Simulation summary

r2SCAN+U+rVV10 run on Ca2Cu(PO4)2 (P-1) finished: G-modulus = 33 GPa, E-modulus = 86 GPa
r2SCANh run on CuIn3P2Te2 (P-4m2, No. 115) finished: magnetic moment = 0.00 μB/atom
DFT-r2SCAN run on PPd5Zn2 (Pbam, No. 55) finished: ΔHf = -0.53 eV/atom
DFT-r2SCAN run on Bi4O4Se3 (1 1 0) (Cm, No. 8) finished: surface energy γ = 0.42 J m⁻²
DFT-r2SCAN run on Bi2FeO6 (C2/c, No. 15) finished: G-modulus = 30 GPa, E-modulus = 79 GPa
r2SCAN+rVV10 run on PbIn2S4 (Pnma) finished: ΔHf = -0.77 eV/atom
DFT-HSE06 run on DyNbO4 (dysprosium niobate) (I4_1/a, No. 88) finished: ΔHf = -3.30 eV/atom
DFT-r2SCAN run on B2Fe5 (2 0 -1) (C2/c, No. 15) finished: work function Φ = 4.72 eV
DFT-r2SCAN run on B2La5N4O2 (C2/m, No. 12) finished: G-modulus = 73 GPa, E-modulus = 187 GPa
Boltzmann equation in r2SCAN+rVV10 run on wurtzite ZnTe (P63mc) finished: relative coherence contribution to the lattice thermal conductivity at 300 K (BTE, r2SCAN) = 0.25 %, ratio of maximum to minimum directional lattice thermal conductivity at 300 K from the Boltzmann transport equation with the r2SCAN functional = 1.03, lowest directional κL at 300 K (r2SCAN, phonon BTE) = 16.79 W m-1 K-1, average phonon linewidth-to-frequency ratio at 300 K from the Boltzmann transport equation with r2SCAN = 1.01 %, r²SCAN+rVV10 κl,avg at T = 300 K = 16.9 W m-1 K-1; vs experiment: ZnTe (F-43m): thermal conductivity 18 W/(m K) (300 K)
r2SCAN's bands fitted to HSE06's (with spin-orbit coupling) run on In3S6Sc (R3, No. 146) finished: bandgap of the input band structure (HSE06 with SOC) = 2.35 eV
DFT-r2SCAN run on HgTl2O (R3m) finished: calculated density = 10.34 g/cm³, energy above the convex hull of competing phases = 9 meV atom⁻¹, atomisation energy per atom = 2.36 eV/atom
DFT-r2SCAN run on Ba6Ni25S27 (Pm-3m, No. 221) finished: calculated density = 5.21 g/cm³, energy above the convex hull of competing phases = 41 meV atom⁻¹, atomisation energy per atom = 4.42 eV/atom, density of states at the Fermi level = 0.72 per eV per atom
DFT-r2SCAN run on N3SnSr3 (R-3, No. 148) finished: phononic thermal conductivity κph parallel to the crystallographic a axis at 300 K from the BTE at the r2SCAN level = 3.64 W m-1 K-1, κL along b at 300 K (r2SCAN, phonon BTE) = 3.64 W m-1 K-1, lattice thermal conductivity κL in the c direction at 300 K from the phonon BTE with the r2SCAN functional = 3.14 W m-1 K-1, phonon mean free path at which the normalized cumulative κL reaches 0.5 (BTE with r2SCAN, T = 300 K) = 50.9 nm, isotropic average of the lattice thermal conductivity tensor at 300 K without isotopic disorder (phonon Boltzmann equation, r2SCAN meta-GGA) = 3.49 W m-1 K-1, relative weight of four-phonon processes in the scattering of heat-conducting phonons at 300 K (r2SCAN Boltzmann transport) = 7.2 %
a photodiode's simulation (drift-diffusion, with HSE06's gap and carriers and r2SCAN's spectrum) run on BeGeN2 (Pna2_1, No. 33) (remark: for evenly absorbed light, since the calculation absorbs none) finished: photodiode f_3dB = 67.08 GHz, saturation photocurrent per unit area = 44738.0 A/cm²
AMSET without the carriers' screening of phonons (r2SCAN's bands fitted to HSE06's, with spin-orbit coupling) run on Al2BeS4 (I-4, No. 82), temperature: 600, bands: hse06, carriers: holes, doping: 19 finished: AMSET-calculated hole mobility μh at 600 K = 4 cm²/(V s), hole drift mobility along the second-best axis at T = 600 K from AMSET = 5 cm²/(V s), ratio of POP to total scattering rate for holes in the pristine crystal at T = 600 K = 81 %, polar optical phonon scattering rate of holes in the pure crystal at 600 K = 218.4 per ps, hole mobility at p = 10¹⁹ cm⁻³ and 600 K (AMSET) = 3 cm²/(V s), p-type conductivity at p = 10¹⁹ cm⁻³ and 600 K (AMSET) = 5 S/cm
r2SCAN's bands fitted to HSE06's (with spin-orbit coupling) run on ScAlCO (P63mc) finished: bandgap of the input band structure (HSE06 with SOC) = 2.19 eV
DFT-r2SCAN run on MgZn3Te4 (I-42m) finished: calculated density = 5.08 g/cm³, energy above the convex hull of competing phases = 13 meV atom⁻¹, atomisation energy per atom = 2.58 eV/atom
r2SCAN+rVV10 run on Se5Y (Cmcm, No. 63) finished: calculated density = 4.88 g/cm³, energy above the convex hull of competing phases = 185 meV atom⁻¹, atomisation energy per atom = 3.72 eV/atom, density of states at the Fermi level = 0.53 per eV per atom
DFT-r2SCAN run on Ba3Lu4O9 (R32) finished: calculated bandgap energy = 3.60 eV; vs experiment: Ba3Lu4O9 (R3): band gap 5.64 eV (powder, diffuse reflectance)
r2SCAN+rVV10 run on BaO5Y2Zn (Pnma, No. 62) finished: average volume per atom = 13.7 Å³ per atom; vs experiment: volume 13.81 Å³/atom (diffraction)
DFT-r2SCAN run on RuO2 (ruthenium dioxide) (I4_1/amd, No. 141), (1 0 2) face finished: work function Φ = 5.29 eV; vs experiment: RuO2 (tetragonal, P42/mnm): work function 5.2 eV
DFT-r2SCAN run on InS3Sm (Pmc2_1, No. 26) finished: ion-clamped dielectric constant (r²SCAN) = 7.14
DFT-r2SCAN run on Ru4SiTi3 (Im-3m, No. 229) finished: B0 = 246 GPa